Simulation summary

Crystal  Space group  Case  measured  Method  Energy of formation [eV per atom]
orthorhombic ScGdO3  -  -  -  r2SCAN meta-GGA  -3.80
triclinic Pb8Ge7MoF48  P-1, #2  -  -  PBE0  -2.58
orthorhombic TaThC2  Pnma, #62  -  -  r2SCAN meta-GGA  -0.60
cubic TlZr3C  Pm-3m, #221  -  -  r2SCAN meta-GGA  -0.53
tetragonal ordered CdTe0.25Se0.25S0.5  I-4, #82  -  -  r2SCAN+rVV10  -0.69
orthorhombic Rh3TiMg2  Cmmm, #65  -  -  r2SCAN meta-GGA  -0.76
orthorhombic PtHfGe  Pnma, #62  -  -  DFT (PBEsol)  -0.96
HoScTe  P4/nmm  -  -  r2SCAN+rVV10  -1.02
orthorhombic GeNb3Te6  Pnma, #62  -  -  r2SCAN+D4  -0.55
Cu2CdGeTe2Se2  C2  -  -  r2SCAN meta-GGA  -0.32
orthorhombic Lu3GeSe2  Immm, #71  -  -  r2SCAN+rVV10  -1.68
monoclinic Cd3Li2Cl8  C2/m, #12  -  -  r2SCAN+rVV10  -1.62
Ti3CrCo2  Cmmm  no spin  -  r2SCAN+rVV10  -0.18
alpha-SrSiO3  C2/c, #15  -  formation enthalpy -371.2 kcal/mol (single crystal, 298 K)  r2SCAN0  -3.32
monoclinic V2Ca2O7  C2/m, #12  -  V2Ca2O7 (P-1): formation enthalpy -3083 kJ/mol, or -2.905 eV/atom (298 K, Kubaschewski's thermochemical tables)  HSE06 hybrid DFT  -2.88
triclinic Ca7Zr8SbB16O48  P-1, #2  -  -  PBE0  -2.97
low-temperature clinopyroxene VLiSi2O6  -  -  -  r2SCAN+U  -2.90
tetragonal Al2CTe  I-42d, #122  -  -  r2SCAN meta-GGA  -0.26
cubic Ru2Mn2Cu3CaO12  Pn-3, #201  -  -  r2SCAN meta-GGA  -1.55
Bi4CdSe7  P-3m1  -  -  HSE06+D3  -0.46
monoclinic BiZnMn  P21/m, #11  -  -  r2SCAN meta-GGA  0.01
huntite-type NdGa3B4O12  -  -  -  HSE06 hybrid DFT  -2.47
orthorhombic GaLa3Si3  Imm2, #44  -  -  r2SCAN meta-GGA  -0.80
beta′-ZnAg  -  -  formation enthalpy -6.27 kJ/mol (β-brass (B2), 298 K)  r2SCAN meta-GGA  -0.03
orthorhombic Cu3Pd3Li2  Pmmm, #47  -  -  r2SCAN meta-GGA  -0.25
rhombohedral GaCdPS  R3m, #160  -  -  HSE06+D3  -0.59
FeCr2Te4  C2/m  -  -  r2SCAN meta-GGA  -0.31
quadruple perovskite Fe4Cu3SrO12  Im-3, #204  -  -  r2SCAN meta-GGA  -1.44
Sb8Te9  R-3m  -  -  rev-vdW-DF2  -0.10
monoclinic Nb8RhY7O32  C2, #5  spin polarization neglected  -  r2SCANh  -3.27
monoclinic Nb5Se8  C2/m, #12  -  -  DFT (PBEsol)  -0.92
tetragonal Ir4SrGe6  I-42m, #121  -  -  r2SCAN meta-GGA  -0.47